Calculated properties

| formula | symmetry | functional | volume [Å³ per atom] | measured |
|---|---|---|---|---|
| Rb2LiFeF6 | P-3m1 | r2SCAN+U | 15.3 | Rb2LiFeF6 (R-3m): volume = 14.37 Å³/atom (diffraction) |
| K2NaCoF6 | Fm-3m | r²SCAN | 13.3 | - |
| TiI2F2 | No. 71 | r2SCAN+D4 | 27.4 | - |
| NiNaO2 | No. 59 | r2SCAN+rVV10 | 9.7 | NiNaO2 (C2/m): volume = 9.98 Å³/atom (diffraction) |
| UBiO4 | No. 166 | r²SCAN | 13.6 | - |
| TiSc2Si | No. 82 | r²SCAN | 19.8 | - |
| FeMnCsTe3 | No. 20 | r2SCAN+rVV10 | 34.1 | - |
| Hg2Cu2Ba4O9 | No. 47 | r²SCAN | 16.5 | - |